First-principles data

crystal & symmetry & system & method & remark & result & measured \\
\hline
SnGe₃C₄ & R3̄m & - & PW91 & doubtful: it includes the strain energy of another functional's geometry & energy relative to the Pm ordering 22.71 meV per atom & - \\
NbTaC2 & P4/mmm & - & optB86b-vdW & - & near-Fermi-level density of states (DOS, window half-width ≈ 0.2 eV) 0.340 states/eV per atom; ⟨v_F⟩ 8.485 10⁵ m/s & - \\
SrGeS₃ & R3m & in the SrSnS₃ lattice & DFT-PBEsol & - & avg. NN distance r_NN 2.736 Å; average nearest-neighbor distance at the 6-coordinate Ge site 2.682 Å & - \\
RuCoPtSi6 & I4mm & - & PET-OMat-S (machine-learned potential) & - & atomic volume 14.8 Å^3/atom & - \\
NaCl-type InTe & - & 2 GPa & DFT-PBE & - & a 6.193 Å; D_calc 6.779 g/cc; avg. NN distance r_NN 3.097 Å; shortest In nearest-neighbour distance 3.097 Å; distance from indium to the furthest atom in its first coordination sphere 3.097 Å; volumetric strain -4.412 % & InTe (Fm-3m) at ambient pressure: a = 6.177 Å (298 K); InTe (tetragonal, I4/mcm) at ambient pressure: density 6.29 g/cm³ \\
Ge₂Si & P3m1 & - & DFT (LDA) & - & atomic volume 21.0 Å^3/atom & - \\
C40 TaSi₂ & P6₄22 & - & WC & - & near-Fermi-level density of states (DOS, window half-width ≈ 0.2 eV) 0.339 states/eV per atom & - \\
TaVO4 & Cmmm & - & DFT-PBE & - & near-Fermi-level density of states (DOS, window half-width ≈ 0.2 eV) 0.517 states/eV per atom; spin polarization ratio near the Fermi energy 94.59 %; maximum site-projected spin moment 1.755 μ_B & - \\
indium gallium selenide (InGaSe₂) & - & sheet, ε = +2% along the shortest lattice translation, zero transverse strain & DFT-PBEsol & - & lowest ω_opt(Γ) (< 0 if imaginary) 43.82 1/cm & - \\
chromium tantalum oxide (CrTaO₄) & Pmn2₁ & ferromagnetic (001) planes stacked antiferromagnetically & vdW-DF-C09 & - & calculated VBM–CBM gap 0.32 eV & CrTaO4 (alloy, P42/mnm): band gap 2.82 eV (UV-vis diffuse reflectance) \\
ZrPtS₂Se₂ & - & sheet, biaxial strain ε_∥ = +0.75% & DFT (LDA) & doubtful & ionisation energy 5.70 eV & - \\
hcp Co & - & -4.5% biaxial strain parallel to (0001) & SevenNet-l3i5 (machine-learned potential) & without LO-TO splitting & highest Γ-point phonon frequency 288 1/cm & - \\